Simulation summary

| Formula | Space group | System | experimental value | Theory | Remark | Volume [Å³ per atom] |
|---|---|---|---|---|---|---|
| AlS (aluminium monosulfide) | P63/mmc, #194 | under an applied pressure of 6 GPa | - | HSE06+D3 | - | 19.2 |
| NbS2 (niobium disulphide) | R-3m, #166 | (0001) in-plane biaxial strain of -1.5% | - | GFN1-xTB (tight binding) | - | 15.6 |
| Ta4Ga2CN | P-3m1, #164 | - | - | PET-OMat-S (machine-learned potential) | - | 14.3 |
| CsKCa2P2 | P4mm, #99 | - | - | DFT-r2SCAN | - | 33.4 |
| Ru2ZrGe | P4/mmm, #123 | - | - | rev-vdW-DF2 | - | 15.4 |
| RbCsZnO2 | I4mm, #107 | - | - | DFT-PBEsol | - | 24.4 |
| Sr3CaAu4P4 | C2/m | - | - | DFT-HSE06 | - | 22.5 |
| LaAuGa2 | R-3m, #166 | (0001) in-plane biaxial strain of +1.5% | - | DFT-r2SCAN | - | 22.5 |
| Sr4S3Se | Pm-3m, #221 | - | - | SCAN+rVV10 | - | 28.1 |
| TaNb2S6H3 | Cm, #8 | - | - | r2SCAN+D3(BJ) | - | 15.0 |
| Zn2LaAs2 | P-3m1 | - | - | SevenNet-l3i5 (machine-learned potential) | - | 22.5 |
| D019 Ti3In | P63/mmc, #194 | - | - | HISS | - | 17.7 |
| NbWSiC3 | P3m1, #156 | (10-10) in-plane biaxial strain of -1.6% | - | r2SCAN-L | - | 12.2 |
| Mg3Y3AuSi2 | P-62m | - | - | DFT-PBEsol | - | 21.1 |
| BaNiSn3 | I4mm, #107 | (001) in-plane biaxial strain of +1% | - | PET-OMAD-S (machine-learned potential) | - | 25.1 |
| MnP-type nickel monosilicide | Pnma, #62 | - | volume 12.10 Å³/atom (diffraction) | optB88-vdW | - | 12.4 |
| La3LuAg4O4 | I4mm, #107 | - | - | DFT-r2SCAN | - | 20.3 |
| rock-salt zirconium mononitride | - | - | volume 11.99 Å³/atom (diffraction) | HISS | - | 11.8 |
| In5As4Sb | R3m, #160 | -1.5% uniaxial strain parallel to [11-20] | - | DFT-PBEsol | - | 29.3 |
| Cs2ZrBr3Cl3 | P1 | - | - | DFT (LDA) | - | 29.4 |
| SrCaLa4In2N2 | I4/mmm, #139 | +1.2% uniaxial strain parallel to [110] | - | r2SCAN+SOC | - | 27.1 |
| BaMg2AuAg | Fmm2, #42 | - | - | SCAN+rVV10 | - | 24.9 |
| MgIr2In | Fm-3m | - | - | DFT-r2SCAN | - | 15.7 |
| MgTiN2 | R-3m, #166 | - | - | PET-OMAD-S+D3(BJ) (machine-learned potential) | - | 9.4 |
| CdHgTe2 | Pmm2 | - | - | DFT-r2SCAN | - | 35.4 |
| KNaCu2Se2 | P-3m1, #164 | - | - | DFT-r2SCAN | - | 21.8 |
| ZnCdSn2P2As2 | C2, #5 | - | - | DFT-r2SCAN | - | 25.4 |
| Cd2Mg2STe2Se | Amm2 | - | - | DFT-PBEsol | - | 29.3 |
| Hf2Mn2Al3 | P6/mmm, #191 | - | - | DFT-HSE06 | not the ground state | 17.8 |
| HgP2 | I4122, #98 | - | - | DFT-r2SCAN | - | 22.6 |
| MgBeGe2P4 | I-4, #82 | (001) in-plane biaxial strain of -2.4% | - | vdW-DF3-opt2 | - | 19.2 |
| LiScPtSi | F-43m, #216 | (001) in-plane biaxial strain of -2% | - | SevenNet-l3i5 (machine-learned potential) | - | 15.2 |